Computed values

crystal  space group  system  theory  remark  result  observed
ferruccite (NaBF4)  -  -  r²SCAN  -  E_coh 4.98 eV/atom  -
hexagonal Pd2Si  -  -  HSE06  -  E_form -0.8 eV/atom  formation enthalpy -240 kJ/mol (298 K)
laurite (RuS2)  -  -  PBE+D3  -  E_form -0.7 eV/atom  formation enthalpy -49.2 kcal/mol (298 K)
monoclinic Zn2P2S6  C2/m  -  PBE+D3  -  volume 19 A^3/atom  -
alpha-GaTe  -  geometry: r2SCAN-rVV10  an optimally tuned hybrid with spin-orbit coupling  -  computed smallest direct gap 1.84 eV  band gap 1.66 eV (monoclinic layered, photoluminescence)
hexagonal AlSc2  P6_3/mmc  -  vdW-DF2  -  magnetization M 0.0 μB per atom  -
monoclinic Sb2O5  C2/c  -  PBE+D3  -  volume 12 A^3/atom  volume 11.37 Å³/atom (diffraction)
A15 AlMo3  Pm-3n  -  r2SCAN-L  -  E_form -0.2 eV/atom  -
cubic Laves phase Al2Lu  -  -  PBE0  -  volume 19 A^3/atom  -
orthorhombic SrB4O7  Pmn2_1  -  revPBE+D3  -  unit cell dimension a 10.751 Å; unit cell dimension b 4.445 Å; cell length c 4.256 Å  a = 10.724, b = 4.447, c = 4.239 Å (diffraction, on the paper's own axes)
inverse spinel Fe2NiO4  Imma  -  r2SCAN+U  the highest of several in any direction; with HSE06's ε∞  longitudinal optical phonon frequency at the Γ point 707 cm-1  -
scheelite-type PbWO4  I41/a  -  LAK  -  aggregate shear modulus 26.4 GPa; isotropic Young's modulus 71.1 GPa; ν (polycrystalline) 0.347; elastic stiffness constant C11 114 GPa; elastic stiffness constant C12 72.2 GPa; elastic stiffness constant C13 57.5 GPa  -
tetragonal TlInSe2  I4/mcm  -  r²SCAN  -  E_coh 3.06 eV/atom  -
galenobismutite (Bi2PbS4)  -  -  PBEsol, at 300 K with vibrations, on the crystal relaxed again in that  -  volume 25 A^3/atom  volume 25.19 Å³/atom (diffraction)
tetragonal Ag2Lu  I4/mmm  -  MS2  -  volume 20 A^3/atom  -
GaSb  -  -  GGA-PBE  -  elastic stiffness constant C33 72.4 GPa; elastic stiffness constant C44 36.9 GPa; elastic stiffness constant C66 36.9 GPa  C44 43.22 GPa (single crystal, 300 K)